Within RPBE, monoclinic SiC (space group Cm, #8) is found to have an average DOS within approximately ±0.2 eV of the Fermi level of 0.160 states/eV per atom.
trigonal Ge2Ga2Te5 (space group P-3m1, #164) (under biaxial strain of -2% in the (0001) plane) was studied in rev-vdW-DF2, where its lattice parameter a equals 4.039 angstrom, its unit-cell edge length c equals 16.94 angstrom, its theoretical density equals 6.400 g cm⁻³, its average distance from each atom to its closest neighbor equals 2.820 angstrom, its shortest Ga–neighbor distance in the first coordination shell equals 2.722 angstrom and its distance from gallium to the furthest atom in its first coordination sphere equals 3.073 angstrom.
Within TPSS, trigonal NiPtSi (space group P3m1, #156) is found to have an average DOS within approximately ±0.2 eV of the Fermi level of 0.386 states/eV per atom.
ScAlO3 (space group R32) was studied in r2SCAN, where its elastic stiffness coefficient c33 equals 339.3 GPa, its elastic stiffness coefficient c44 equals 108.0 GPa, its Poisson's ratio νH in the Hill approximation equals 0.281, its isotropic aggregate VP equals 9.644 km/s, its polycrystalline shear wave velocity equals 5.322 km/s and its θD from the mean sound velocity equals 817.9 K. When ScAlO3 (Pnma) is measured, the longitudinal speed of sound is 9.25 km/s (polycrystal, bulk density 4.15 g/cm3). When ScAlO3 (perovskite, Pnma) is measured, the transverse speed of sound is 5.72 km/s (isotropic aggregate).
Within r2SCAN, monoclinic Ni2Na2O3F2 (space group C2, #5) is found to have a maximum local spin moment of 1.840 μ_B.
monoclinic PtTi3Si4 (space group Pm, #6) (under biaxial strain of -1% in the (001) plane) was studied in PBEsol, where its average DOS within approximately ±0.2 eV of the Fermi level equals 0.619 states/eV per atom, its strain energy equals 1.939 meV atom⁻¹ and its mean biaxial stress (tension positive) equals -2.047 GPa.
orthorhombic Ge2CO6 (space group C222, #21) was studied in PBE, where its lattice parameter a equals 5.082 angstrom, its b-axis lattice constant equals 8.589 angstrom, its unit-cell edge length c equals 5.532 angstrom, its theoretical density equals 3.484 g cm⁻³ and its average distance from each atom to its closest neighbor equals 1.552 angstrom.
Within rev-vdW-DF2, trigonal TiSSe (space group P3m1, #156) is found to have a B0 of 38 GPa.
tetragonal SnZrBa2O6 (space group P4/mmm, #123) (under biaxial strain of -2.4% in the (001) plane) was studied in LDA, where its electron effective mass equals 0.32 m0.
Mg2ZrO4 (space group Imma) was studied in PBEsol, where its lattice parameter a equals 6.049 angstrom, its b-axis lattice constant equals 6.300 angstrom, its unit-cell edge length c equals 8.659 angstrom, its theoretical density equals 4.103 g cm⁻³ and its average distance from each atom to its closest neighbor equals 2.037 angstrom.
trigonal ZnMgO2 (space group P3m1, #156) (uniaxial [0001] strain of -0.8%) was studied in HSE06@PBE, where its computed Eg equals 3.48 eV. In experiments on ZnMgO2 (alloy, P63mc), the band gap is 4.5 eV (film).
Within PBEsol, monoclinic SnZrO4 (space group C2, #5) (under biaxial strain of +1.5% in the (001) plane) is found to have an electron effective mass of 0.77 m0.
Within MACE-MPA-0 (machine-learned potential), orthorhombic Mn2PAs (space group Pmn21, #31) is found to have a formation energy of -0.48 eV atom⁻¹.
Within PBEsol, C15 Pd2Ca is found to have an average DOS within approximately ±0.2 eV of the Fermi level of 0.577 states/eV per atom.
Within PBEsol, monoclinic NbTaO5 (space group C2/m, #12) (uniaxial [010] strain of -1.2%) is found to have a cell volume per atom of 13.7 Å³/atom.
orthorhombic Fe2Cr (space group Fmmm, #69) (under biaxial strain of +0.5% in the (001) plane) was studied in PBEsol, where its distance from chromium to the furthest atom in its first coordination sphere equals 2.423 angstrom and its out-of-plane strain normal to (001) equals -0.392 %.
tetragonal CsO2 (at p = 2 GPa) was studied in r2SCAN, where its cell volume per atom equals 21.5 Å³/atom. As measured, CsO2 (I4/mmm) at ambient pressure has a volume of 24.55 Å³/atom (diffraction).
monoclinic In5S5Cl (space group P21/m, #11) ((001)-plane biaxial strain: +2.25%, cell clamped out of plane) was studied in PBE (remark: doubtful: the k-points may have missed a band edge, or a crossing of bands), where its orientationally averaged effective hole mass (harmonic average) equals 0.998 m0.
hexagonal Ba2H3NO6 (space group P-62m, #189) (under biaxial strain of +3.6% in the (0001) plane) was studied in GLLB-SC, where its computed Eg equals 4.76 eV.
Within PBEsol, monoclinic Cd2Mg2SeTe3 (space group C2, #5) is found to have a formation energy of -0.67 eV atom⁻¹.
tetragonal TiHfSr2O6 (space group I4/m, #87) was studied in PBEsol, where its lattice parameter a equals 5.601 angstrom, its unit-cell edge length c equals 8.052 angstrom, its theoretical density equals 6.543 g cm⁻³ and its average distance from each atom to its closest neighbor equals 2.096 angstrom.
Within PBEsol, CdHg2Zn2Te5 (space group Imm2) (+1.5% uniaxial strain along [100]) is found to have a cell volume per atom of 31.9 Å³/atom.
rhombohedral MoHfCN (space group R3m, #160) was studied in PBE, where its average DOS within approximately ±0.2 eV of the Fermi level equals 0.396 states/eV per atom and its mean carrier speed at the Fermi energy equals 5.107 10⁵ m/s.
Within LDA, orthorhombic MoWSi4 (space group Cmmm, #65) (under biaxial strain of -3% in the (100) plane) is found to have a distance from tungsten to the furthest atom in its first coordination sphere of 2.593 angstrom and an out-of-plane strain normal to (100) of 1.075 %.